DFT results

| Compound | Space group | measured | Functional | Largest atomic spin magnetic moment [μ_B] |
|---|---|---|---|---|
| FeKS₂ | C2/c, No. 15 | ordered moment = 2.43 μB (powder, for Fe, neutron diffraction) | DFT (PBEsol) | 2.469 |